With PET-OMat-S (machine-learned potential), we obtain for Cu4C4N4Se3S in #160 a volume of 19.5 Å³/atom.
Calculations on InAl4AsSb3P in Cm with HSE06 yield a volume of 27.1 Å³/atom.
With PET-OMat-S (machine-learned potential), we obtain for Co8CN3 in #12 a volume of 9.1 Å³/atom.
Calculations on SnPb7S2Se4Te2 in #139 with r2SCAN yield a volume of 30.0 Å³/atom.
With r2SCAN, we obtain for Sr4AlGaTe8 in Pm a volume of 34.2 Å³/atom.
Calculations on Ag4In4TeSe7 in P1 with PBEsol yield a volume of 28.1 Å³/atom.
Calculations on LuScAg4O8 in #82 with r2SCAN yield a volume of 11.9 Å³/atom.
With r2SCAN, we obtain for MgYPdAg in #216 a volume of 20.0 Å³/atom.
With PBEsol, we obtain for Sc8Si4Te3Se in #166 a volume of 21.6 Å³/atom.
With r2SCAN, we obtain for W2CoPt5 in #38 a volume of 14.7 Å³/atom.
With PBEsol, we obtain for BaYIn2 in P4/mmm a volume of 30.4 Å³/atom.
With PBEsol, we obtain for ZnHgIn8Sb8Se2 in #8 a volume of 33.0 Å³/atom.
With r2SCAN+SOC, we obtain for SrPtZn in #62 a volume of 21.7 Å³/atom.
Calculations on BaGa2Al4 in Cmmm with r2SCAN yield a volume of 21.1 Å³/atom.
With PBEsol, we obtain for K2LiP in #63 a volume of 27.0 Å³/atom.
With r2SCAN-L, we obtain for Cr2B in I4/mcm a volume of 9.2 Å³/atom. In experiments on Cr2B (I4/mcm), the volume is 9.67 Å³/atom (diffraction).